Simulation summary

Within LAK, Ta2MoCo9 (R3m, rhombohedral) is found to have a calculated energy band gap of 0.0 eV.

Mn4GeS8 (F-43m, cubic) was studied in DFT (PBE), where its calculated energy band gap equals 0.0 eV.

CuCo2GaO4 (C2/m) (+0.8% biaxial strain in the (100) plane) was studied in DFT (PBE), where its calculated energy band gap equals 0.0 eV.

Within GW (G₀W₀@PBE), zirconium trisulfide (P2_1/m, monoclinic) is found to have a calculated energy band gap of 2.0 eV. When it is measured, the band gap is 1.91 eV.

IGZO (R3m, rhombohedral) was studied in DFT (PBEsol), where its calculated energy band gap equals 1.0 eV. In experiments on InGaZnO4 (R-3m), the band gap is 3.5 eV (single crystal).

Within AM05, ordered Hf0.5Zr0.5GeO4 (I-4, tetragonal) is found to have a calculated energy band gap of 3.7 eV.

InGaAlAs3 (P3m1) (+5.4% shear strain between [0001] and [11-20]) was studied in GW (G₀W₀@PBE), where its calculated energy band gap equals 0.5 eV.

YScGaN3 (Imm2) was studied in SCAN, where its calculated energy band gap equals 1.4 eV.

Within DFT-LDA, ScNiBi (F-43m, cubic) (cell parameters taken from ScNiSb) is found to have a calculated energy band gap of 0.2 eV.

lutetium niobate (P-4m2, tetragonal) was studied in hybrid DFT (HSE06), where its calculated energy band gap equals 3.0 eV.

BaTaIr6Si4 (P6/mmm, hexagonal) was studied in DFT (PBE), where its calculated energy band gap equals 0.0 eV.

Within DFT (r2SCAN), ordered Cd0.5Zn0.5O (P4mm, tetragonal) (cell parameters taken from SnZnO2) is found to have a calculated energy band gap of 0.0 eV.

Within DFT (PBE), ilmenite-type calcium stannate (at 3 GPa) is found to have a calculated energy band gap of 3.3 eV. In the lab, CaSnO3 (R-3) at ambient pressure shows a band gap of 4.4 eV (powder, optical absorption).

A two-dimensional structure of ordered Mo0.25W0.75S2 was studied in HSEsol, where its calculated energy band gap equals 2.4 eV.

ordered Hf0.25Zr0.75O2 (R-3m, rhombohedral) (at 2.5 GPa) was studied in DFT (PBEsol), where its calculated energy band gap equals 3.3 eV.

NbVC (P3m1, trigonal) was studied in vdW-DF-C09, where its calculated energy band gap equals 0.0 eV.

Within PBE0@PBE, Mg2ZnO3 (C2/m, monoclinic) (-3% equibiaxial strain in (001)) is found to have a calculated energy band gap of 5.5 eV.

ordered GaTe0.5S0.5 (P-6m2, hexagonal) (-0.75% equibiaxial strain in (0001)) was studied in hybrid DFT (HSE06), where its calculated energy band gap equals 0.7 eV.

Pb3C2Ge (Cmc21) (at 8 GPa) was studied in DFT (PBEsol), where its calculated energy band gap equals 0.0 eV.

Within vdW-DF-C09, Ga3Y2Sb5 (Imm2, orthorhombic) is found to have a calculated energy band gap of 0.0 eV.

zinc-blende gallium antimonide (F-43m, cubic) was studied in PBE0, where its calculated energy band gap equals 1.0 eV. In experiments on it, the band gap is 0.75 eV (zincblende, 300 K, direct).

Within HSE06@PBE, YGaAl2O6 (R32, rhombohedral) is found to have a calculated energy band gap of 4.4 eV.

Within hybrid DFT (HSE06), TiSi2O6 (C2) (-3% biaxial strain in the (001) plane) is found to have a calculated energy band gap of 6.1 eV.

ordered MgS0.5Se0.25Te0.25 (Imma, orthorhombic) (Imma ordering, 46% unlike pairs) was studied in DFT (PBE), where its calculated energy band gap equals 0.8 eV.

Al3P2As (Imm2, orthorhombic) (+2.4% (001) biaxial strain, out-of-plane dimension fixed) was studied in GLLB-SC, where its calculated energy band gap equals 2.6 eV.

NiSbS3 (C2/m, monoclinic) was studied in DFT-LDA, where its calculated energy band gap equals 0.0 eV.

Within HSEsol, K2TiF6 (P-3m1) (+1.5% shear strain between [11-20] and [1-100]) is found to have a calculated energy band gap of 7.1 eV.

Within DFT (PBEsol), potassium tetrafluoroaluminate (I-4m2, tetragonal) is found to have a calculated energy band gap of 6.4 eV.

Within DFT (PBE), Ta2MoLi (Fm-3m, cubic) is found to have a calculated energy band gap of 0.0 eV.

Within DFT (PBEsol), a two-dimensional structure of In3Se2S (biaxially strained in plane by +1.5%) is found to have a calculated energy band gap of 1.4 eV.

Within HSE06@PBE, RbKTe3 (Cmc2_1, orthorhombic) is found to have a calculated energy band gap of 1.1 eV.

Within DFT (r2SCAN), 4H-zinc sulfide (P6_3mc, hexagonal) is found to have a calculated energy band gap of 2.8 eV. In the lab, it shows a band gap of 3.85 eV (4H).